| Formula | Symmetry | Case | expt. | Theory | Remark | Result |
|---|---|---|---|---|---|---|
| B-Nb2O5 | C2/c | niobium-site zinc, 1 in 8 | undoped Nb2O5 (phase not stated): band gap 3.4 eV (approximate) | DFT-HSE06 | doubtful | computed widest gap near the Fermi level 2.212 eV |
| cubic O4TiZn2 | Fd-3m | zinc-site cadmium, 1 in 8 | undoped O4TiZn2 (cubic inverse spinel, Fd-3m): optical gap 3.44 eV (direct Tauc plot, phase assigned within multiphase powder, diffuse reflectance Tauc plot) | HISS | - | computed widest gap near the Fermi level 6.000 eV; computed gap between filled and empty levels 6.000 eV |
| rhombohedral Ga2In2S3Se | R3m | neutral oxygen at an interstitial site, 32-atom cell | - | HSE06+D3(BJ) | - | computed widest gap near the Fermi level 1.747 eV; computed gap between filled and empty levels 1.747 eV |
| orthorhombic Cs2Te3 | Immm | neutral missing tellurium atom (4-fold site), 35-atom cell | - | DFT-HSE06 | - | computed widest gap near the Fermi level 1.594 eV; largest spin moment on one atom 0.099 μB |
| KHSeO3 | P-1 | N substituting for O (next to 1 H and 1 Se), 1 in 12 | - | DFT-HSE06 | - | computed widest gap near the Fermi level 2.893 eV; computed gap between filled and empty levels 2.553 eV; net spin moment of the cell 1 μB; largest spin moment on one atom 0.600 μB |
| monoclinic GaS2SbTe | Cc | tellurium-site selenium, 1 in 6 | - | DFT-r2SCAN | - | computed widest gap near the Fermi level 1.366 eV; computed gap between filled and empty levels 1.366 eV |
| triclinic O2Si | P1 | oxygen-site carbon (site 3 of 8), 1 in 32 | undoped O2Si (hexagonal, P3121): band gap 8.9 eV (direct) | DFT-HSE06 | doubtful | computed widest gap near the Fermi level 4.091 eV |
| trigonal Br6GeTlY | P312 | neutral missing bromine atom, 27-atom cell | - | HISS | doubtful | computed widest gap near the Fermi level 2.014 eV |
| HgZn7SeTe7 | Pm | neutral Te vacancy (site 2 of 7), 32-atom cell | - | DD-r2SCANH+SOC | - | computed widest gap near the Fermi level 1.544 eV; computed gap between filled and empty levels 1.544 eV |
| rhombohedral Ge3Se3SnTe | R3m | - | - | AK13 | - | computed widest gap near the Fermi level 0.781 eV; computed gap between filled and empty levels 0.781 eV |
| monoclinic CaCr2Se4 | P2/m | - | - | r2SCAN+rVV10 | - | computed widest gap near the Fermi level 0.652 eV; computed gap between filled and empty levels 0.652 eV |
| monoclinic wolframite NbO4Sc | - | - | band gap 4.8 eV (monoclinic wolframite-type, powder, UV-vis diffuse reflectance) | M05-2X | - | computed widest gap near the Fermi level 8.786 eV; computed gap between filled and empty levels 8.786 eV |